With r2SCAN, we obtain for the (110) surface of zinc-blende InSb (F-43m) (14.1 Å film) a computed E$_g$ (direct) of 0.677 eV. Measurements on bulk InSb (sphalerite, F-43m) find a band gap of 0.18 eV (at Γ).
With r²SCAN+rVV10, we obtain for a freestanding sheet of boron nitride (P-6m2, hexagonal) (3 layers thick) a computed E$_g$ (direct) of 5.242 eV. Experiment gives BN (hexagonal (h-BN), P63/mmc) a smallest direct gap of 6.4 eV (film, 300 K, photocurrent spectroscopy).
With revPBE, we obtain for InGaAlP$_3$ (indium gallium aluminum phosphide) (P3m1, trigonal) a m$_h$* (harmonic average over directions) of 0.245 m0.
Calculations on a Se dopant on a N site (Se$_\text{N}$) (site 2 of 2) in δ3-molybdenum mononitride (12.5% Se substitution) with PBEsol yield a unit-cell parameter a of 5.835 Å, a c-axis length of 5.788 Å, an average bond length at the dopant site (6 nearest neighbors) of 2.391 Å and a change in average atomic volume of 8.774 %.
With GLLB-SC, we obtain for Be2Zn3Se2Te3 (Cm) a m$_h$* (harmonic average over directions) of 0.307 m0.
With BLYP, we obtain for HfZrV$_4$H$_8$ (hafnium zirconium vanadium hydride) (I-4, tetragonal) a V/N of 8.6 A^3/atom.
Calculations on aluminum phosphide (R-3m, rhombohedral) with revTPSS yield a V/N of 21.2 A^3/atom.
With PBEsol, we obtain for a neutral Li interstitial in NaOH (Pbcm) (24-atom cell, from the pure elements) a ΔE$_f$ of 1.15 eV.
With rigid-ion Morse (force field), we obtain for the (100) surface of TiO2(B) (C2/m) (11.7 Å film) a surface energy γ of 1.27 J m⁻². Experiment gives TiO2 (rutile, P42/mnm) a mean surface energy of 2.2 J/m² (anhydrous surface).
Calculations on the (11-20) face of Pb3 S4 Se1 Sn2 (R3m, rhombohedral) (slab thickness = 8.5 Å) with PBE yield a mean nearest-neighbour distance of 2.714 Å, a slab thickness between the outermost nuclei of 6.675 Å and a minimum interatomic distance of 2.626 Å.
Calculations on S substituting for N (next to 4 Si) in GeSi5N8 (R-3m) (1 in 16) with r²SCAN+D3(BJ) (remark: doubtful: it includes the strain energy of another functional's geometry) yield a ΔE$_{sub}$ of 4.72 eV.
Calculations on the (111) face of fluorite-type cobalt disilicide (Fm-3m, cubic) (slab thickness = 12.3 Å) with LDA yield an E$_{vac}$ − E$_F$ of 5.17 eV. Experimentally, CoSi2 (Fm-3m) has a work function of 4.55 eV (polycrystal).
Calculations on a freestanding sheet of orthorhombic germanium monosulfide (2 layers thick) with HSE03 yield a computed band gap of 1.93 eV. When GeS (Pnma) is measured, the band gap is 1.6 eV (nanostructure, 60 layers, absorption edge).
With HSE06, we obtain for a Ba dopant on a K site (Ba$_\text{K}$) in cubic perovskite potassium nickel trifluoride (25% Ba substitution) (remark: doubtful: the cells may be in different spin or electronic states, so their differences needn't come from the stated change) a computed widest band gap in the vicinity of the Fermi level of 4.706 eV, a computed energy gap between occupied and unoccupied states of 0.000 eV and a net spin magnetic moment per cell of 7 μ_B. In the lab, undoped KNiF3 (cubic perovskite, Pm-3m) shows a band gap of 6.2 eV (approximate value).
Calculations on the (110) face of periclase (magnesium oxide) (slab thickness = 4.5 Å) with LAK yield an ionization potential of 4.72 eV. Experimentally, MgO (Fm-3m) has an ionisation energy of 9.1 eV (UPS).
With PBEsol, we obtain for Cr$_2$Ru$_2$N (chromium ruthenium nitride) (P4/mmm, tetragonal) (remark: doubtful) a V/N of 11.2 A^3/atom.
With PBE, we obtain for a S dopant on a N site (S$_\text{N}$) (site 3 of 5) in Nb$_3$MoCrN$_5$ (niobium molybdenum chromium nitride) (P3m1, trigonal) (20% S substitution) a density of states within about 0.4 eV of the Fermi energy of 0.573 states/eV per atom.
With vdW-DF-cx, we obtain for a N dopant on an O site (N$_\text{O}$) (site 2 of 3) in tungsten(VI) oxide (P2$_1$/c, monoclinic) (8.33% N substitution) a net spin magnetic moment per cell of 0.931 μ_B and a max. atomic spin moment m$_s$ of 0.618 μ_B.
With PBEsol, we obtain for BaAg$_2$TiSe$_4$ (barium silver titanium selenide) (I222, orthorhombic) (remark: doubtful: the gap is so narrow that the bands may be crossed or inverted) a computed band gap of 0.03 eV.
With r2SCAN, we obtain for As substituting for Se in ThOSe (P4/nmm) (1 in 8) a net spin magnetic moment per cell of 1 μ_B and a max. atomic spin moment m$_s$ of 0.436 μ_B.
With SevenNet-l3i5 (machine-learned potential), we obtain for the (010) face of intermetallic W$_3$Mo$_2$ (Fmmm, orthorhombic) (slab thickness = 4.5 Å) a surface energy γ of 2.90 J m⁻².
With PBEsol, we obtain for In2AlGa2As5 (P1) a m$_h$* (harmonic average over directions) of 0.067 m0 and an energy of mixing ΔE$_{mix}$ (reference states: In$_2$Ga$_3$As$_5$ and In$_2$Al$_3$As$_5$, both in space group C2) of 1.217 meV atom⁻¹.
With LDA, we obtain for the (100) face of Ge1 O4 Si1 (Cmmm, orthorhombic) (slab thickness = 9.1 Å) an electron affinity (EA) of 5.81 eV.
With LDA, we obtain for strontium disilicide (I4$_1$/amd, tetragonal) a density of states within about 0.4 eV of the Fermi energy of 0.284 states/eV per atom.
Calculations on a neutral Al vacancy (V$_\text{Al}$) in AlGa$_2$P$_3$ (aluminum gallium phosphide) (I-4m2, tetragonal) (periodic cell with 30 atoms) with PBEsol yield a mean radial displacement of the defect's first coordination shell (positive outward) of -0.204 Å and a maximum atomic displacement in the host lattice of 0.208 Å.
Calculations on the (11-20) face of Cl1 Mg2 P1 (P-6m2, hexagonal) (slab thickness = 4.5 Å) with LDA yield an electron affinity (EA) of 3.81 eV.
With LDA, we obtain for the (100) face of TaNbSe$_8$ (tantalum niobium selenide) (P422, tetragonal) (slab thickness = 6.0 Å) a density of states within about 0.2 eV of the Fermi energy of 0.459 states/eV per atom.
With PBE, we obtain for the (10-10) face of intermetallic LiCu$_2$Sn (P6$_3$/mmc, hexagonal) (slab thickness = 3.6 Å) a density of states within about 0.2 eV of the Fermi energy of 0.397 states/eV per atom.
Calculations on intermetallic InSn$_3$ (I4/mmm, tetragonal) with LDA (remark: doubtful: it includes the strain energy of another functional's geometry) yield an E$_{form}$ of 0.06 eV/atom.
With AM05, we obtain for the (010) surface of CrFeTe2 (Imm2) (11.4 Å film) a density of states within about 0.2 eV of the Fermi energy of 0.690 states/eV per atom, a near-E$_F$ spin polarization of -16.97 % and a max. atomic spin moment m$_s$ of 4.137 μ_B.
With PBE, we obtain for the (001) surface of Co (Fd-3m) (6.0 Å film) a mean nearest-neighbour distance of 2.312 Å, a slab thickness between the outermost nuclei of 4.837 Å and a minimum interatomic distance of 2.187 Å.
With LDA, we obtain for a Cl dopant on an O site (Cl$_\text{O}$) (site 2 of 2) in O4 Si1 Sn1 (C222$_1$, orthorhombic) (12.5% Cl substitution) (remark: doubtful: differences from other cells or methods may come from unequal k-meshes, smearings or other settings) a max. atomic spin moment m$_s$ of 0.129 μ_B.